DFT results

Formula & Space group & System & Theory & Volume [Å³/atom] & measured \\
\hline
trigonal calcium zinc fluoride CaZn$_2$F$_6$ & No. 162 & - & r2SCAN+rVV10 & 13 & - \\
orthorhombic Rb$_3$AsS$_4$ & No. 62 & - & r²SCAN & 31 & - \\
Mo4O11 & Pc & - & r2SCAN+U & 15 & Mo4O11 (Pna21): volume = 15.03 Å³/atom (diffraction) \\
1:2 ordered perovskite Ba$_3$CaNb$_2$O$_9$ & - & - & r²SCAN & 15 & - \\
monoclinic Sr$_2$SiS$_4$ & No. 4 & - & r²SCAN & 25 & - \\
monoclinic potassium gadolinium copper oxide KGdCuO$_3$ & No. 12 & - & r2SCAN+U+rVV10 & 14 & - \\
Mg12Zn11SiSe24 & Pm & - & HSEsol & 24 & - \\
monoclinic Hf$_4$Zr$_3$B$_2$N$_6$ & No. 12 & non-spin-polarized & r²SCAN & 13 & - \\
LiNd2Si2 & P4/mbm & - & r²SCAN & 24 & - \\
Li2ScIn2 & I4/mmm & - & r²SCAN & 20 & - \\
triclinic yttrium indium oxide Y$_7$InO$_{12}$ & No. 1 & non-spin-polarized & r²SCAN & 15 & - \\
orthorhombic InAsSe & No. 55 & - & r2SCAN+rVV10 & 27 & - \\
hexagonal Hf-Rh-Ga compound HfRhGa & No. 189 & - & r²SCAN & 16 & - \\
L12 FePd$_3$ & - & - & r²SCAN & 14 & - \\
monoclinic Ge$_2$TeSe & No. 6 & - & r2SCANh & 28 & - \\
orthorhombic AgPtSbS$_2$ & No. 36 & - & r²SCAN & 21 & - \\
triclinic LaB$_2$O$_4$Cl & No. 2 & - & r²SCAN & 14 & volume = 13.53 Å³/atom (diffraction) \\
cubic rhodium antimonide Rh$_7$Sb & No. 225 & - & r²SCAN & 14 & - \\
rhombohedral AlAsO$_3$ & No. 148 & - & r2SCAN+D4 & 12 & - \\
rhombohedral Lu-Pt compound Lu$_3$Pt$_4$ & No. 148 & - & r2SCAN+rVV10 & 19 & - \\
BiScS3 & R3c & - & r2SCAN+rVV10 & 24 & - \\
Tc3Sb4 & C2/m & - & r²SCAN & 21 & - \\
cubic Zr-Tc-Rh compound Zr$_2$TcRh & No. 225 & - & r²SCAN & 18 & - \\
SrSbO3 & P21/c & - & r²SCAN & 14 & - \\